{"formula": "Na5NpO6", "sg": "C2/m", "experimental value": "a = 5.829, b = 9.996, c = 5.758 Å (298 K, powder X-ray diffraction, on the paper's own axes)", "xc": "r²SCAN", "a [Å]": 5.783, "length of lattice vector b [Å]": 9.940, "cell length c [Å]": 5.712, "calculated density [g/cm³]": 4.832, "mean nearest-neighbor separation [Å]": 2.163, "lattice parameter β (conventional cell) [°]": 110.3}
{"formula": "HfScRu", "sg": "Pmmm", "xc": "r²SCAN", "a [Å]": 4.569, "length of lattice vector b [Å]": 4.588, "cell length c [Å]": 10.72, "calculated density [g/cm³]": 9.589, "mean nearest-neighbor separation [Å]": 2.828}